DFT results

PET-OMat-S (machine-learned potential) run on Au5Sr [#191], +0.75% uniaxial strain along [0001] finished: cell volume per atom = 21.9 Å^3/atom [expt.: unstrained Au5Sr (P6/mmm): volume 21.10 Å³/atom (diffraction)]
r2SCAN run on rocksalt SnAs finished: cell volume per atom = 23.7 Å^3/atom